We ran MACE-MPA-0 (machine-learned potential) on CrFeIr2 (Pmm2, #25) and found that its shear modulus (VRH average) is 137.8 GPa, its E_VRH is 348.4 GPa, its VRH Poisson's ratio is 0.264, its vL (polycrystal) is 5.248 km s⁻¹, its transverse wave speed cT in a polycrystalline solid is 2.971 km s⁻¹ and its elastic Debye temperature θD is 417.4 K. We ran MACE-MPA-0 (machine-learned potential) on GdLaO8Ta2 (P2, #3) ((1,1) superlattice) and found that its shear modulus (VRH average) is 58.39 GPa, its E_VRH is 152.6 GPa, its ω_max(Γ) of the simulation cell is 755.9 cm^-1, its VRH Poisson's ratio is 0.306, its vL (polycrystal) is 5.106 km s⁻¹ and its transverse wave speed cT in a polycrystalline solid is 2.697 km s⁻¹. When BaO (cubic, Fm-3m) is measured, the shear modulus is 36 GPa (single crystal, 298 K, Hill average from single-crystal moduli). When B8 BaO is calculated with DFT-LDA, the shear modulus (VRH average) is 32.19 GPa, the E_VRH is 85.68 GPa, the second-order elastic constant C11 is 123.5 GPa, the second-order elastic constant C12 is 74.50 GPa, the second-order elastic constant C13 is 46.17 GPa and the second-order elastic constant C33 is 181.1 GPa. Experiment gives CdSe (P63mc) a shear modulus of 15.3 GPa, a Young's modulus of 42 GPa, a C11 of 74.9 GPa (wurtzite, single crystal, 298 K, adiabatic), a C12 of 45.2 GPa, a C13 of 39.3 GPa (hexagonal, point group 6mm, single crystal) and a C33 of 84.51 GPa (single crystal, 300 K). We ran Stillinger-Weber (force field) on wurtzite CdSe and found that its shear modulus (VRH average) is 31.29 GPa, its E_VRH is 78.57 GPa, its second-order elastic constant C11 is 97.10 GPa, its second-order elastic constant C12 is 33.84 GPa, its second-order elastic constant C13 is 29.65 GPa and its second-order elastic constant C33 is 101.3 GPa. When GeO4Zr (I4_1/amd, #141) is calculated with MACE-MPA-0 (machine-learned potential), the shear modulus (VRH average) is 76.68 GPa, the E_VRH is 202.6 GPa, the second-order elastic constant C11 is 321.0 GPa, the second-order elastic constant C12 is 69.31 GPa, the second-order elastic constant C13 is 135.8 GPa and the second-order elastic constant C33 is 407.3 GPa. When InPdV4 (Cmmm, #65) is calculated with PET-OMAD-S (machine-learned potential), the shear modulus (VRH average) is 58.12 GPa, the E_VRH is 155.8 GPa, the ω_max(Γ) of the simulation cell is 327.4 cm^-1, the VRH Poisson's ratio is 0.340, the vL (polycrystal) is 5.431 km s⁻¹ and the transverse wave speed cT in a polycrystalline solid is 2.672 km s⁻¹. When Mo2Re2TaTi (Pm, #6) ((2,2) superlattice) is calculated with PET-OMAD-S (machine-learned potential), the shear modulus (VRH average) is 64.29 GPa, the E_VRH is 177.1 GPa, the VRH Poisson's ratio is 0.377, the vL (polycrystal) is 4.908 km s⁻¹, the transverse wave speed cT in a polycrystalline solid is 2.180 km s⁻¹ and the elastic Debye temperature θD is 289.3 K. When CoIrNb2Si2 (P-4m2, #115) ((1,1) superlattice) is calculated with HSE06 hybrid DFT, the shear modulus (VRH average) is 109.4 GPa, the E_VRH is 281.8 GPa, the VRH Poisson's ratio is 0.288, the vL (polycrystal) is 6.502 km s⁻¹, the transverse wave speed cT in a polycrystalline solid is 3.548 km s⁻¹ and the elastic Debye temperature θD is 470.4 K.